First-principles data

Compound & Space group & Case & Functional & Remark & Result & expt. \\
\hline
SnSi4CGe4 & Cm & - & r2SCAN+rVV10 & - & average DOS within approximately ±0.4 eV of the Fermi level 0.099 states/eV per atom & - \\
NbS2Br2 & C2/m & - & PBE+D3(BJ) & - & total (electronic + ionic) dielectric constant 7 & - \\
Sc$_2$GaAlSe$_6$ & R3 & - & GGA-PBEsol & - & hole effective mass (harmonic mean over directions) 0.690 m0 & - \\
B2 MgAu & - & (110) face, film thickness 6.9 Å & GGA-PBEsol & - & nearest-neighbor distance averaged over all atoms 2.783 Å; height difference between the highest and lowest nuclei in the film 4.716 Å; shortest interatomic distance 2.738 Å & - \\
HfZr & P-6m2 & (11-20) face, film thickness 8.0 Å & GGA-PBEsol & doubtful: it includes the strain energy of another functional's geometry & E$_{surf}$ 1.9 J m-2 & - \\
IrCu & P-6m2 & (11-20) face, film thickness 5.3 Å & WC & - & average DOS within approximately ±0.2 eV of the Fermi level 1.041 states/eV per atom & - \\
Li$_5$SbO$_5$ & C2/m & - & mBJ & - & computed width of the largest electronic gap close to E$_F$ 4.621 eV; computed energy of the lowest unoccupied state relative to the highest occupied state 4.621 eV & - \\
SnPbO$_2$ & P4mm & - & PET-OMat-S+D3(BJ) (machine-learned potential) & - & incompressibility 37 GPa & - \\
Ga$_4$LuIn$_3$O$_{12}$ & R3 & - & GGA-PBEsol & doubtful: the cell and its end members may not have kept one structure & ΔE$_{mix}$ vs. R3 GaLuO$_3$ and R3 GaInO$_3$ 2.752 meV atom⁻¹ & - \\
GeSiO$_4$ & C222$_1$ & (110) face, film thickness 10.2 Å & DFT-LDA & - & EA 4.9 eV & - \\
rutile MgF2 & P42/mnm & (110) surface, 13.1 Å film & r2SCAN+D4 & - & ionisation energy 9.4 eV & - \\
Sb2Te3 & R-3m & sheet, 1 layer & PBE+D4 & - & ionisation energy 4.9 eV & - \\
Ga$_2$AlBN$_4$ & Pm & neutral aluminum-on-gallium antisite (Al$_{Ga}$) (site 2 of 2), relative to the pure elements, supercell of 32 atoms & PBEsol+D3(BJ) & doubtful: it includes the strain energy of another functional's geometry & E$_{form}$ -1.8 eV & - \\
2H-zinc sulphide & - & - & GGA-PBE & - & total (electronic + ionic) dielectric constant 9 & ZnS (ZnS type): static permittivity 8.3 \\
palladium & Fm-3m & (111) face, film thickness 20.1 Å & optB86b-vdW & - & work function φ 5.5 eV & work function 5.55 eV ((111) face) \\
InGaNAs & P3m1 & - & DFT-LDA & - & average DOS within approximately ±0.2 eV of the Fermi level 0.353 states/eV per atom & - \\
Cd$_3$Ga$_2$GeO$_8$ & Cm & - & PBE+D3(BJ) & doubtful & hole effective mass (harmonic mean over directions) 3.179 m0 & - \\
Sr2Pt5Cd5 & Amm2 & Ba substituting for Sr, 16.7% Ba & GGA-PBEsol & - & average DOS within approximately ±0.4 eV of the Fermi level 0.410 states/eV per atom & - \\
2H-barium manganite & P6$_3$/mmc & - & GGA-PBEsol & - & E$_f$ -2.4 eV atom⁻¹ & - \\
CoNiGeSi & P2$_1$/m & - & GGA-PBE & - & average DOS within approximately ±0.2 eV of the Fermi level 0.370 states/eV per atom & - \\
AlBN$_2$ & Cm & (010) face, film thickness 4.0 Å & GGA-PBEsol & - & E$_{surf}$ 2.8 J m-2 & - \\
Sn3SiGe4 & Cm & neutral Ge vacancy (next to 3 Ge and 1 Si), under -0.5% of biaxial strain in the (11-20) plane (on the ordered crystal's own axes), 32-atom cell & GGA-PBE & - & average outward movement of the atoms coordinating the defect site -0.323 Å; max. displacement of host atoms 0.669 Å & - \\
Cd$_3$ZnSe$_4$ & P-43m & gold on the zinc site (Au$_{Zn}$), on 1 of 4 sublattice sites & r2SCAN meta-GGA & - & unit-cell parameter a 6.032 Å; average bond length at the dopant site (4 nearest neighbors) 2.587 Å; relative variation of the volume per atom 0.706 % & - \\
zincblende mercury selenide & - & (110) face, film thickness 6.7 Å & GGA-PBE & - & nearest-neighbor distance averaged over all atoms 2.657 Å; height difference between the highest and lowest nuclei in the film 4.754 Å; shortest interatomic distance 2.638 Å & - \\